Simulation summary

## AlB5N6 (P-62m, hexagonal)
GFN1-xTB (tight binding) results
cell volume per atom: 10.2 Å³/atom

## CdZn2SeTe2 (Cm, monoclinic), -2.4% biaxial strain parallel to (010)
vdW-DF2 results
electron effective mass: 0.07 mₑ

## HfTaAl3C4 (P-6m2)
AM05 results
remark: doubtful: it includes the strain energy of another functional's geometry
formation enthalpy: -0.38 eV/atom

## BiRuO3 (P4mm, tetragonal)
DFT (PBEsol) results
density of states within about 0.2 eV of the Fermi energy: 0.489 states/eV per atom

## ordered Mg0.5Zn0.5O (Pmn21, orthorhombic)
DFT (PBEsol) results
static dielectric constant κ: 7.5

## ordered InTe0.5Se0.5, freestanding sheet
PET-MAD-S 1.6 (machine-learned potential) results
average in-plane Young's modulus Y2D: 45.56 N/m

## HfSiC2 (R3m)
DFT (PBEsol) results
remark: doubtful
hole effective mass (harmonic mean over directions): 1.252 mₑ

## In3P2Sb (P3m1), +2% biaxial strain in the (0001) plane
DFT (PBE) results
strain energy Es: 7.267 meV/atom
mean in-plane stress (negative in compression): 1.894 GPa

## ordered Cd0.5Zn0.5Se (R3m, rhombohedral)
MACE-MPA-0+D3(BJ) (machine-learned potential) results
cell volume per atom: 25.7 Å³/atom

## InAlAsSb (P3m1, trigonal), -0.75% biaxial strain parallel to (10-10)
DFT (PBEsol) results
strain energy Es: 1.037 meV/atom
mean in-plane stress (negative in compression): -0.793 GPa

## ordered In0.8Al0.2P (R3m, rhombohedral), uniaxial strain ε = -1% along [0001]
DFT (PBEsol) results
mean ε_trans: 0.237 %

## SiSe2 (P3221, trigonal)
MACE-MPA-0 (machine-learned potential) results
cell volume per atom: 26.3 Å³/atom
experiment: SiSe2 (Ibam): volume 28.28 Å³/atom (diffraction)

## GeSb2S4, sheet
rev-vdW-DF2 results
remark: doubtful
EA: 6.10 eV

## GeZrO4 (P-4m2)
HSE06@PBE results
theoretical direct band gap: 2.335 eV

## zincblende GaAs (F-43m, cubic), uniaxial strain ε = -0.8% along [110]
GFN1-xTB (tight binding) results
lowest optical phonon frequency at Γ (imaginary shown as negative): 212.9 cm^-1

## Sb2S3, freestanding sheet, uniaxial Δa/a0 = +0.8%, with a the shortest lattice vector
HSE06@PBE results
EA: 5.04 eV